Ag12AuSb3 in Fmm2 by HSE => volume 19 Å³/atom
V2IrNi2Si4 in P3m1 by SCAN+rVV10 => volume 14 Å³/atom
Ca2In in P-62m by r²SCAN => volume 33 Å³/atom [measured: Ca2In (Pnma): volume 32.53 Å³/atom (diffraction)]
Fe3Co2Al3 in R3m, under 9 GPa pressure by GGA-PBEsol => volume 11 Å³/atom
Fe4Ir2GaSn in P-4m2 by PET-OMat-S (machine-learned potential) => volume 14 Å³/atom
NbIrNiAl in P42/mmc by r²SCAN => volume 14 Å³/atom
RhNi in I41/amd by optPBE-vdW => volume 13 Å³/atom
HfMoPtS6 in P3m1 by r2SCAN+D3(BJ) => volume 20 Å³/atom
RuZn in Pm-3m by SevenNet-l3i5 (machine-learned potential) => volume 14 Å³/atom
LaPtAu2 in C2/c, under 3 GPa pressure by AM05 => volume 21 Å³/atom
Ca2TiO4 in P4122, uniaxially strained by +1% along [001] by rigid-ion Morse (force field) => volume 14 Å³/atom
NiCu in Pm-3m by mBEEF => volume 11 Å³/atom